formula	space group	case	method	result	observed
trigonal CdMgS4Zn2	#156	-	DFT (PBEsol)	elastic stiffness c13 46.54 GPa; elastic stiffness c33 123.3 GPa; elastic stiffness c44 17.93 GPa; ν_VRH 0.349; polycrystalline longitudinal sound velocity 5.039 km/s; transverse elastic wave velocity in the polycrystal 2.428 km/s	-
orthorhombic Ag3Sb	#59	-	DFT (PBE)	formation energy 0.03 eV atom⁻¹	formation enthalpy = 0.841 kJ/mol (extrapolated from 350–500 K, at 298 K, by a solid-state galvanic cell)
tetragonal MoO6W	#99	Nb replacing Mo, 1-in-4 replacement	DFT (PBE)	a-axis length 5.342 Å; c 4.081 Å; average bond length at the dopant site (5 nearest neighbors) 1.936 Å; volume change per atom 1.037 %	-
monoclinic Ge2I4La3Y	#6	-	PBE+D3(BJ)	bulk modulus 25 GPa	-
monoclinic S4SnV	#12	two-dimensional crystal, 2L	HSE06 hybrid DFT	maximum spin magnetic moment on a single atom 1.163 μB	-
tetragonal O6Sr2TiZr(100) slab	#87	film thickness 11.2 Å	DFT (PBEsol)	valence band maximum below the vacuum level 6.18 eV	-
Li16Nb2N8O	R-3	S substituting for N (site 1 of 2), 1 in 8	MACE-MPA-0 (machine-learned potential)	substitutional energy -0.04 eV	-
Ni	-	-	PET-OMat-S (machine-learned potential)	G_H 93.11 GPa; VRH-averaged elastic modulus E 242.9 GPa; elastic stiffness c11 283.6 GPa; elastic stiffness c12 168.2 GPa; elastic stiffness c44 128.4 GPa; ν_VRH 0.304	shear modulus = 77 GPa (approximate), Young's modulus = 200 GPa (fcc, 298 K), C11 = 250 GPa (298 K), C12 = 153 GPa (fcc), C44 = 123.5 GPa (fcc, single crystal, 300 K), Poisson's ratio = 0.31 (fcc)